C10H8N2O2 (C2/c): theory against experiment

Volume: measured: 9.30 Å³/atom (294 K, diffraction) | calculated: r2SCAN+rVV10 8.78 Å³/atom